Simulation summary

Crystal; Space group; System; expt.; Method; Remark; Result
tetragonal GeSi2(100) slab; I-4m2; 7.9 Å thick hydrogen-passivated film; -; HSE06; -; ionization potential 5.10 eV
tetragonal Zn2CdS2Se; I-4m2; -; -; r2SCAN; -; "cell parameter a 3.976 Å; c-axis length 17.09 Å"
orthorhombic tridymite (silicon dioxide); C2221; (110) facet, t_film = 4.4 Å; bulk SiO2 (phase not stated): band gap = 8.8 eV; PBE+D3; -; computed band gap 5.53 eV
VNi3Te8; C2/m; sheet, 2 layers; -; r²SCAN+rVV10; -; "DOS near EF (about ±0.2 eV) 0.446 states/eV per atom; spin polarization near EF 20.56 %; largest single-site spin moment (m_max) 1.847 Bohr magnetons"
tetragonal stannous oxide; -; -; formation enthalpy = -280.71 kJ/mol, or -1.4547 eV/atom (romarchite); SevenNet-l3i5 (machine-learned potential); doubtful: it includes the strain energy of another functional's geometry; heat of formation -1.27 eV/atom
trigonal Zn2CdSeTe2; P3m1; -; -; Stillinger-Weber (force field); -; "single-crystal elastic constant C44 23.82 GPa; Poisson's ratio νH in the Hill approximation 0.314; longitudinal wave speed cL in a polycrystal 3.903 km s⁻¹; isotropic aggregate VS 2.033 km s⁻¹; Debye temperature ΘD from the average sound velocity 222.9 K"
orthorhombic silicon diselenide; -; neutral O_i defect, 36-atom supercell; undoped SiSe2 (phase not stated): band gap = 2.4 eV; HSE06@PBE; -; "computed widest band gap in the vicinity of the Fermi level 2.581 eV; computed HOMO-LUMO energy gap ΔEHL 2.581 eV"
monoclinic CuPt(100) slab; C2/m; t_film = 10.6 Å; -; r2SCAN; -; surface energy 2.00 J m⁻²
monoclinic HgZn3Cd2Mg2Te8; Cm; -; -; r2SCAN; -; V/N 32.3 Å^3/atom
monoclinic InSc3GaYN6; Cm; -; -; LAK; doubtful: it includes the strain energy of another functional's geometry; heat of formation -1.30 eV/atom
monoclinic SnAl2CdSb4(010) slab; Cm; t_film = 9.0 Å; -; PBEsol; -; CBM depth below vacuum 4.43 eV
trigonal ordered Cd0.5Mg0.5S; P3m1; -; -; PET-OMAD-S (machine-learned potential); -; V/N 23.6 Å^3/atom
monoclinic ordered GaP0.4As0.6; Cm; neutral Ga_P defect, 30-atom supercell, referenced to the pure elements; -; PBEsol; doubtful: it relaxed to a cell whose proportions differ from the given one's by over 8%; energy of formation 2.12 eV
thortveitite (Sc2Si2O7); C2/m; (110) surface, 5.1 Å film; -; PBE; -; CBM depth below vacuum 3.40 eV
TaTiC; -; (11-20) slab, about 9 Å thick, with aluminum in place of the outermost tantalum; -; r2SCAN; -; DOS near EF (about ±0.2 eV) 0.478 states/eV per atom
silicon nitride; -; (0001) slab, roughly 7 angstroms thick; -; PBE; -; CBM depth below vacuum 3.85 eV
Mo2SSe3; P3m1; P substituting for S, 1 in 4; -; PBE+D3(BJ); -; ΔE_sub 1.55 eV
wurtzite cadmium selenide; -; neutral V_Cd defect, 36-atom supercell; -; PBE; doubtful: the moment doesn't fit the electron count, so bands are partly filled on this k-mesh; "total spin magnetic moment of the cell 0.504 Bohr magnetons; largest single-site spin moment (m_max) 0.062 Bohr magnetons"
rhombohedral GaIn6ScO12; R3; -; -; MACE-MPA-0 (machine-learned potential); -; bulk elastic modulus 156 GPa
TaWMo2S8; Cm; sheet, 2 layers; -; r²SCAN+D3(BJ); -; "⟨dNN⟩ 2.406 Å; height difference Δz between the highest and lowest atoms 9.201 Å; mean layer spacing 6.071 Å"
tetragonal ordered CdSe0.5S0.5; P-4m2; -; -; PBE; -; formation energy referenced to the F-43m phases of CdS and CdSe 6.040 meV/atom
brannerite-type cadmium metavanadate; C2/m; -; -; PBEsol; -; heat of formation -2.15 eV/atom
vacancy-ordered double perovskite cesium hexachlorotellurate; Fm-3m; -; -; PBE+D3(BJ); -; effective mass of electrons 0.65 m₀
InGa3S4; P3m1; Cl substituting for S (site 1 of 4), 2.78% Cl; -; BLYP+D3(BJ); doubtful; "total spin magnetic moment of the cell 0.008 Bohr magnetons; largest single-site spin moment (m_max) 0.001 Bohr magnetons"
hexagonal beryllium; P63/mmc; neutral B_i defect, 72-atom supercell; -; PBEsol; -; largest displacement magnitude among host-lattice atoms 0.440 Å
alpha-germanium monoselenide; Pnma; -; smallest direct gap = 1.21 eV (orthorhombic layered, 300 K, photoreflectance); HSE06@PBE; -; computed smallest valence-to-conduction band gap at the same k-point 1.436 eV
BiScSSeTe; -; nanosheet; -; LDA; doubtful; directional harmonic mean hole mass ⟨1/mh*⟩⁻¹ 0.276 m₀
rhombohedral Cu3AgO2(0001) slab; R-3m; t_film = 6.2 Å; -; PBE; -; surface energy 0.17 J m⁻²
Mo2W2Se3STe4; -; nanosheet; -; PBE; -; heat of formation -0.39 eV/atom
eta-Sn4Au(001) slab; Ccce; t_film = 6.5 Å; -; r2SCAN; doubtful; DOS near EF (about ±0.2 eV) 0.542 states/eV per atom
Al3In3Se4S2; -; sheet; -; SCAN; doubtful: it includes the strain energy of another functional's geometry; alloy formation energy referenced to the corresponding In3Se2S and Al3Se2S sheets -11.46 meV/atom
Cu2InAlO4; P-3m1; (11-20) surface, 7.7 Å film; -; PBEsol+U; -; computed smallest valence-to-conduction band gap at the same k-point 0.622 eV